Calculated properties

- Co₃Ni₂AgIn₂ in R3m: HSE06 calculated band gap 0.00 eV
- CuAu-ordered InGaP2 in P-4m2, +1.2% biaxial strain in the (001) plane: LDA calculated band gap 0.72 eV [observed: unstrained InGaP2 (alloy, F-43m): band gap 1.9 eV (295 K)]
- Cu3Ga in Fm-3m: HSE06 calculated band gap 0.00 eV
- C₅₆H₆₂Ge₂ in P1̄: LDA calculated band gap 1.30 eV
- HBr in I4mm: r2SCAN+D3(BJ) calculated band gap 4.78 eV
- Ba₂Cu₂Cd₂Te₅ in P1, P1 ordering, 59% unlike pairs: HSE06 calculated band gap 1.47 eV
- TeSe₃O in P1, under uniaxial strain of +4.5% in the [010] direction, other dimensions fixed: r2SCAN (remark: doubtful: the cells may differ in a second way, such as a distortion that only some of them made, so their differences needn't come from the stated change) calculated band gap 1.50 eV
- SrSb₂O₄ in R3̄m: HSE06+D3 calculated band gap 2.97 eV
- W₂MoSe₄Te₂ in P3m1, -0.75% equibiaxial strain in (0001): LDA calculated band gap 0.66 eV
- NbMoCr3C2 in Cm, -2% uniaxial strain along [001]: HSE06 calculated band gap 0.00 eV
- Rb₂ZnF₂I₂ in I4/mmm: PBEsol calculated band gap 2.60 eV
- SrGeF6 in R-3: PBEsol calculated band gap 6.30 eV
- Sn₃GeSi₁₀ in R3m: HSE06 calculated band gap 0.61 eV
- ZrIrSi in Pnma: WC calculated band gap 0.00 eV [observed: band gap 0 eV (C37 (Co2Si type), a metal, no gap)]
- C₂N₄O₄S₃ in C2/c: DD-r2SCANH calculated band gap 3.76 eV
- wurtzite InSb, shear strain of +2.25% between the [112̄0] and [0001] directions: vdW-DF3-opt2 calculated band gap 0.00 eV [observed: unstrained InSb (F-43m): band gap 0.17 eV (298 K, direct)]
- CaGeCl₄ in C2/m: r2SCAN-L calculated band gap 3.06 eV
- Pb₅STe₂Se₂ in Imm2, under uniaxial strain of +1.5% in the [010] direction: B1WC calculated band gap 0.96 eV
- stannite Cu₂ZnGeSe₄, +1% equibiaxial strain in (100): OFR2 calculated band gap 0.00 eV [observed: unstrained Cu2ZnGeSe4 (tetragonal): band gap 1.63 eV]
- monoclinic AlNbO4 in C2/m, +0.75% uniaxial strain along [010]: DD-PBE0 calculated band gap 6.03 eV
- Mn₃FeCo₂Ni₆ in Pmm2: HSE06 calculated band gap 0.00 eV
- BaMn₂PSb in I4mm, non-spin-polarized: WC calculated band gap 0.00 eV
- C12H10Cl2HgN2O4 in P-1, at 0.5 GPa: HSE06+D3 calculated band gap 3.40 eV
- NbVInC in P3̄m1: PBEsol+DMFT calculated band gap 0.00 eV